orthorhombic LiClO4 in Pnma by DFT-r2SCAN → lattice constant b 6.786 Å, lattice constant c 4.831 Å; vs experimental value: a = 8.657, b = 6.913, c = 4.832 Å (diffraction, on the paper's own axes)
orthorhombic HoAu3 in Pmmn by DFT-PBEsol → lattice constant b 6.009 Å, lattice constant c 5.074 Å; vs experimental value: a = 4.966, b = 6.06, c = 5.086 Å (diffraction, on the paper's own axes)
orthorhombic Ta3N5 by DFT-PBE → lattice constant b 10.305 Å, lattice constant c 10.339 Å; vs experimental value: a = 3.886, b = 10.212, c = 10.262 Å (diffraction, on the paper's own axes)
orthorhombic Ba2BiInS5 in Cmc2_1 by DFT-r2SCAN → lattice constant b 18.510 Å, lattice constant c 12.899 Å; vs experimental value: a = 4.253, b = 18.252, c = 12.685 Å (293 K, diffraction, on the paper's own axes)